First-principles data

crystal, space group, system, method, remark, result, measured
HfZr3Ti2N6, "Cm, No. 8", -1% biaxial strain in the (001) plane, PET-OMat-S (machine-learned potential), -, volume per atom 11 Å³/atom, -
RuIr, R-3m, -, DFT-LDA, -, volume per atom 14 Å³/atom, -
cubic Laves phase ScAl2, -, +1.5% biaxial strain in the (001) plane, PET-OMat-S (machine-learned potential), -, volume per atom 19 Å³/atom, -
wurtzite MgO, P63mc, -, PBE+D3(BJ), -, volume per atom 12 Å³/atom, MgO (Fm-3m): volume = 9.33 Å³/atom (diffraction)
ordered Sn0.375Si0.125Ge0.5, "P3m1, No. 156", -, PBE0, "doubtful: the step to a band edge, which was taken from another method's bands, may not hold here", calculated bandgap energy 0.0 eV, -
CdNiF4, "P4/mmm, No. 123", -, DFT-LDA, not the ground state, highest spin moment of any atom 1.616 μ_B, -
LaYAl2O6, "R32, No. 155", -, MACE-MPA-0 (machine-learned potential), without LO-TO splitting, highest optical phonon frequency at Γ 731 cm-1, -
HfMoCN, "R3m, No. 160", -, PET-OMat-S (machine-learned potential), -, shear modulus (VRH average) 150.1 GPa; Young's modulus (Voigt–Reuss–Hill average) 380.1 GPa; elastic modulus C11 484.1 GPa; elastic modulus C12 188.2 GPa; elastic modulus C13 170.6 GPa; elastic modulus C33 421.0 GPa, -
Sn4ZnSe5, I4/mmm, -, GGA-PBEsol, -, ρ_calc 6.172 g/cm³; average distance from each atom to its closest neighbor 2.731 Å; unit-cell parameter a 4.169 Å; unit-cell parameter c 28.95 Å; mean distance d_avg of the 6 nearest atoms from the Se site 2.932 Å, -
PbSnSeTe, P4/mmm, -1% uniaxial strain along [110], r²SCAN, -, calculated bandgap energy 0.0 eV, -
GeCr2SiSe6, "R3, No. 146", -, rVV10, -, effective mass of electrons 1.25 mₑ, -
SnBiSbS4, -, isolated sheet, HSE06@PBE, -, calculated direct band gap 1.240 eV, -
ZrGeO4, "P2/c, No. 13", -, HSE06@PBE, -, calculated direct band gap 5.244 eV, -
CoSe, "P63mc, No. 186", at 3 GPa, GGA-PBEsol, -, ρ_calc 7.250 g/cm³; average distance from each atom to its closest neighbor 2.219 Å; min. NN distance for Co 2.219 Å, "CoSe (NiAs type, P63/mmc) at ambient pressure: density = 7.65 g/cm³"
Na6S5O, P31m, -1.5% biaxial strain in the (0001) plane, BLYP, -, calculated bandgap energy 0.7 eV, -
ZnSnPAs, "I212121, No. 24", "+1.5% uniaxial strain along [001], other dimensions held", GGA-PBEsol, -, calculated direct band gap 0.216 eV, -
Y2ScAlN4, "R3m, No. 160", R3m order with 20% unlike pairs, GGA-PBEsol, -, volume per atom 12 Å³/atom, -
TiCrC2, "R-3m, No. 166", +0.75% biaxial strain in the (11-20) plane, AM05, -, density of states N(E) averaged over approximately EF ± 0.2 eV 0.465 states/eV per atom; mean Fermi velocity ⟨vF⟩ 2.923 10⁵ m/s, -
6H-SiC, "P63mc, No. 186", -, GFN1-xTB (tight binding), -, calculated direct band gap 2.961 eV, "SiC (3C, F-43m): smallest direct gap = 6.0 eV (298 K)"
cubic SrTiO3, Pm-3m, +0.8% uniaxial strain along [110], PET-MAD-S 1.6 (machine-learned potential), -, strain energy 0.662 meV atom⁻¹; uniaxial normal stress (compression negative) 2.216 GPa, -
ZnSiN2, P-6m2, -, RPBE+D3, -, volume per atom 12 Å³/atom, -
Sc2GaN3, "I4/mmm, No. 139", -, GGA-PBE, -, volume per atom 11 Å³/atom, -
Ge3As4, "I-43d, No. 220", -1.6% biaxial strain in the (001) plane, GGA-PBEsol, -, strain energy -0.222 meV atom⁻¹; average in-plane stress (tensile positive) -0.103 GPa, -
antiperovskite Cr3GaN, Pm-3m, -, GGA-PBEsol, -, density of states N(E) averaged over approximately EF ± 0.2 eV 0.982 states/eV per atom, -